Task: estimate the r2SCAN result for rhombohedral Ca₂ZrNi₉ intermetallic in R3̄m, No. 166.
Answer: mean Bader atomic volume of calcium 12.1 Å³, mean Bader atomic volume of zirconium 14.3 Å³ and mean Bader atomic volume of nickel 14.0 Å³

Task: estimate the r²SCAN+rVV10 result for orthorhombic SrLaAgSeS₂ in Cmcm, No. 63.
Answer: main component Vzz of the EFG tensor at La 5.54 ×10²¹ V/m², electric field gradient asymmetry η at the lanthanum nucleus 0.61, absolute value of the nuclear quadrupole coupling constant of lanthanum 27.6 MHz, highest nuclear quadrupole resonance frequency of lanthanum 5.69 MHz, main component Vzz of the EFG tensor at Se -10.3 ×10²¹ V/m² and electric field gradient asymmetry η at the selenium nucleus 0.39

Q: What does r²SCAN shifted to the HSE06 gap give for monoclinic RbPHS₃ in C2/m, No. 12?
A: The direct absorption onset at α = 1 μm⁻¹ is 4.03 eV, the calculated offset of the absorption onset above the band gap is 0.67 eV, the direct absorption onset at α = 10 μm⁻¹ is 4.37 eV, the direct absorption coefficient at 589 nm is 0.00 per μm and the ideal solar cell efficiency for a 0.5 μm thick absorber with direct absorption only is 0.1 %.

Task: estimate the r2SCAN result for Sc4AsTe2S in P2/m.
Answer: unscreened plasma energy of the conduction electrons 3.16 eV, minimum Drude plasma frequency over polarization directions 2.04 eV, lowest plasmon energy 17.49 eV, total solar absorptance of an opaque surface 57 %, light transmittance τv of a 10 nm layer 48 % and spectral width of the hyperbolic regime 0.51 eV

Task: estimate the r²SCAN+rVV10 result for orthorhombic ordered Sn₀.₅Ge₀.₅S in Pmc2₁, No. 26.
Answer: modulus of rigidity (G) 23.9 GPa, Young's modulus E 57.6 GPa, Poisson's ratio 0.21, mass density 4.68 g/cm3, inverse volume compressibility 30.1 GPa and universal anisotropy index (5G_V/GR + KV/KR − 6) 1.3

Q: What does r2SCAN give for hexagonal La₃Pt₂AgIn₃ intermetallic in P6̄2m, No. 189?
A: The mean Bader effective charge QB of La is 1.50 e, the mean Bader effective charge QB of Pt is -1.62 e, the mean Bader effective charge QB of Ag is -0.81 e and the mean Bader effective charge QB of In is -0.14 e.

Q: What does r2SCAN give for Sc3Mn4Ge4 in Immm?
A: The bulk resistivity times mean free path along the axis where the product is largest is 36.2 ×10⁻¹⁶ Ω m².

Task: estimate the r2SCAN result for rhombohedral Ba₃CaRhO₆ (barium calcium rhodium oxide) in R3̄c, No. 167.
Answer: Pugh's ratio B/G 2.02, longitudinal sound velocity 5.29 km/s, shear wave velocity 2.89 km/s, mean sound speed 3.22 km/s, θ_Debye 380 K and minimum lattice contribution to the thermal conductivity 0.97 W/m·K

Task: estimate the r2SCAN result for Ba2ScZrO6 in Fm-3m.
Answer: on-site magnetic moment m_O 0.17 μB

Task: estimate the r2SCAN result for tetragonal Ti₄VFe₃ intermetallic in P4/mmm, No. 123.
Answer: bulk resistivity times mean free path along the axis where the product is largest 32.8 ×10⁻¹⁶ Ω m²

Q: What does r2SCAN give for monoclinic Sr₅In intermetallic in C2/m, No. 12?
A: The logarithmic derivative of the magnetic moment with respect to volume is -0.03 and the inverse volume compressibility is 14.5 GPa.

As measured, Hg2SnSe4 (I-4) has a volume of 27.55 Å³/atom (diffraction).
Q: What does r²SCAN+rVV10 give for Hg2SnSe4 in I-4?
A: The mean atomic volume is 28.1 Å³/atom.